First-principles data

| formula | space group | functional | result | experiment |
|---|---|---|---|---|
| Ra2AcNbO6 | R3 | r2SCANh | enthalpy of formation -3.10 eV/atom | - |
| trigonal Cu₃Al₂ | P-3m1 | DFT (r2SCAN) | B0 124 GPa | - |
| tetragonal RbV₂OTe₂ | P4/mmm | DFT (r2SCAN) | computed bandgap energy 0.00 eV | - |
| orthorhombic SrNiIr | Imma | DFT (r2SCAN) | calculated density 10.50 g/cm3; ΔE vs. competing phases 0 meV/atom; atomisation energy per atom 4.71 eV/atom; density of states at the Fermi level 0.58 per eV per atom | - |
| tetragonal MnCoGa₂ | I4/mmm | DFT (r2SCAN) | calculated density 8.04 g/cm3; atomisation energy per atom 3.57 eV/atom; density of states at the Fermi level 0.34 per eV per atom | - |
| orthorhombic LaNbF₈ | Cccm | DFT (r2SCAN) | V/N 18.1 Å³/atom | - |
| V3AsCl3 | R-3m | r2SCAN+rVV10 | enthalpy of formation -1.08 eV/atom | - |
| CsKCoO3 | P21/m | r2SCAN+U | computed bandgap energy 1.82 eV | - |
| rhombohedral AgInS₂ | R32 | DFT-PBE | calculated density 3.80 g/cm3; ΔE vs. competing phases 89 meV/atom; atomisation energy per atom 3.09 eV/atom | AgInS2 (chalcopyrite, I-42d): density = 5 g/cm³ (X-ray) |
| trigonal Ba₂TaIrSe₆ | P-3m1 | DFT-PBEsol | net magnetic moment μ 0.00 Bohr magnetons per atom | - |
| monoclinic Bi₂CoHfO₆ | P2₁/c | DFT (r2SCAN) | calculated density 9.65 g/cm3; ΔE vs. competing phases 96 meV/atom; atomisation energy per atom 5.20 eV/atom | - |
| tetragonal BaAg₂GeS₄ | I-42m | hybrid DFT (HSE06) | computed bandgap energy 1.69 eV | band gap = 2.02 eV (powder, UV-Vis-NIR diffuse reflectance) |